Simulation summary

Calculations on trigonal InBPAs (space group #156) ((10-10) in-plane biaxial strain of -0.8%) with DFT (LDA) yield a mean atomic volume of 18 A^3/atom.
Calculations on orthorhombic PtCuAl4 (space group #65) (under 12 GPa pressure) with DFT (PBE) yield a mean atomic volume of 16 A^3/atom.
With PBE+D3(BJ), we obtain for trigonal VSe2 (space group #164) (remark: not the ground state) a mean atomic volume of 19 A^3/atom.
Experimentally, PtS2 (P-3m1) has a volume of 18.26 Å³/atom (diffraction). With optB88-vdW, we obtain for PtS2 (space group P-3m1) (remark: doubtful: it relaxed to a cell whose proportions differ from the given one's by over 8%) a mean atomic volume of 19 A^3/atom.
As measured, KFeF3 (Pm-3m) has a volume of 13.98 Å³/atom (diffraction). With DFT (PBEsol), we obtain for tetragonal KFeF3 (space group #123) a mean atomic volume of 14 A^3/atom.
With PBE+U, we obtain for cubic Cs3CrF6 (space group #225) a mean atomic volume of 22 A^3/atom.
With PET-OMAD-S+D3(BJ) (machine-learned potential), we obtain for K2Na2OI2 (space group I4/mmm) a mean atomic volume of 28 A^3/atom.
As measured, TiSe2 (P-3m1) has a volume of 21.60 Å³/atom (diffraction). With DFT (LDA), we obtain for 1T-TiSe2 (space group #164) a mean atomic volume of 20 A^3/atom.